{"compound": "Hf3P2", "space_group": "Pnma", "system": "(010) surface, 3.6 Å film", "method": "PBEsol", "density of states within about 0.2 eV of the Fermi energy [states/eV per atom]": 0.948}
{"compound": "BiSbSeTe2", "system": "neutral Bi vacancy (next to 4 Se and 2 Te) in a sheet, 20-atom cell", "method": "PBEsol", "remark": "doubtful", "electron work function [eV]": 5.32}
{"compound": "NiFe", "space_group": "R-3m", "system": "(10-10) surface, 5.8 Å film", "method": "LDA", "remark": "doubtful: it includes the strain energy of another functional's geometry", "E_surf [J/m²]": 3.15}
{"compound": "Si2N2O", "space_group": "Cmc21, orthorhombic", "system": "(110) slab, 9.3 Å film", "method": "PBE+D3(BJ)", "E_vac − E_VBM [eV]": 6.45}
{"compound": "ordered In0.5Al0.5P0.5As0.5", "space_group": "R3m, rhombohedral", "method": "HSE06@PBE", "calculated minimum direct band gap [eV]": 1.520}
{"compound": "M'-YTaO4", "lab value": "formation enthalpy -2067 kJ/mol, or -3.571 eV/atom (M' monoclinic, powder, 298 K, oxide melt solution calorimetry with literature oxide enthalpies)", "method": "PBE", "formation energy from the elements [eV atom⁻¹]": -3.29}
{"compound": "Ga3PAs2", "space_group": "P63mc, hexagonal", "system": "(10-10) slab, 10.2 Å film", "method": "PBEsol", "conduction band minimum below the vacuum level [eV]": 3.99}
{"compound": "wurtzite GaSb", "system": "(10-10) slab, 14.9 Å film", "lab value": "GaSb (F-43m): ionisation energy 4.76 eV", "method": "PBEsol", "E_vac − E_VBM [eV]": 4.44}
{"compound": "Al2SSe", "space_group": "P-6m2", "method": "LDA+SOC", "volume [A^3/atom]": 22.4}
{"compound": "TiMoN2", "space_group": "P-6m2, hexagonal", "system": "(11-20) slab, 7.2 Å film", "method": "r²SCAN+rVV10", "electron work function [eV]": 4.21}
{"compound": "brucite-type H2ZnO2", "system": "2D sheet, 2 layers", "method": "PBE+D3(BJ)", "cleavage energy E_cl [J/m²]": 0.59}
{"compound": "Sn3GeHfSiN8", "space_group": "Pm, monoclinic", "method": "PBEsol", "remark": "doubtful: the cell and its end members may not have kept one structure", "alloy formation enthalpy from the Pm parent compounds Sn3GeSi2N8 and Sn3GeHf2N8 [meV/atom]": -9.401}
{"compound": "ε-Ti2N", "system": "(100) slab, 12.4 Å film", "method": "LDA", "electron work function [eV]": 2.62}
{"compound": "SnCSi6", "space_group": "R3m", "system": "neutral Sn vacancy, 32-atom cell, from the pure elements", "method": "vdW-DF-cx", "remark": "doubtful: it includes the strain energy of another functional's geometry", "formation enthalpy [eV]": 1.72}
{"compound": "Sc4AlInN6", "space_group": "Pmmn, orthorhombic", "system": "(010) slab, 9.4 Å film", "method": "optB88-vdW", "conduction band minimum below the vacuum level [eV]": 2.67}
{"compound": "CdO", "system": "(110) slab, about 9 Å thick", "method": "HSE06@PBE", "E_vac − E_VBM [eV]": 6.84}